compound; symmetry; system; theory; remark; result; experiment
monoclinic As4 Ga6 In1 P3; Cm; -; LDA; -; "theoretical widest gap near the Fermi level 0.395 eV; theoretical gap between filled and empty levels 0.395 eV"; -
trigonal S6 Se4 Sn5; P-3m1; -; LDA; -; "theoretical widest gap near the Fermi level 0.429 eV; theoretical gap between filled and empty levels 0.429 eV"; SnS1.2Se0.8 (alloy, P-3m1): optical gap = 1.71 eV (300 K, piezoreflectance)
rhombohedral Cd5 S4 Se3 Zn2; R3m; neutral Se vacancy defect (site 2 of 3), supercell of 42 atoms; HSE12; -; "theoretical widest gap near the Fermi level 1.768 eV; theoretical gap between filled and empty levels 1.768 eV"; -
triclinic Ag2 As1 O6 V1; P-1; Nb dopant on a vanadium site, 1-in-4 replacement; HSE06; -; "theoretical widest gap near the Fermi level 3.147 eV; theoretical gap between filled and empty levels 3.147 eV"; -
orthorhombic K1 Na2 P1; Pmmn; neutral He in an interstitial position, supercell of 32 atoms; PBEsol0; -; "theoretical widest gap near the Fermi level 1.525 eV; theoretical gap between filled and empty levels 1.525 eV"; -
Ga4AlAsSb4; Imm2; neutral Al-on-Sb antisite (site 1 of 4), 30-atom cell; HSE06; doubtful; "theoretical widest gap near the Fermi level 0.647 eV; net spin moment of the cell 0.500 μB; largest spin moment on one atom 0.070 μB"; -
orthorhombic Ge1 O4 Sr2; Ama2; La dopant on a Sr site (15-fold site), 1-in-8 replacement; GW (G₀W₀@r2SCAN); -; "theoretical widest gap near the Fermi level 2.551 eV; theoretical gap between filled and empty levels 1.807 eV"; -
monoclinic Ge7 Se7 Sn1 Te1; Pm; -; HSE06; -; "theoretical widest gap near the Fermi level 1.140 eV; theoretical gap between filled and empty levels 1.140 eV"; -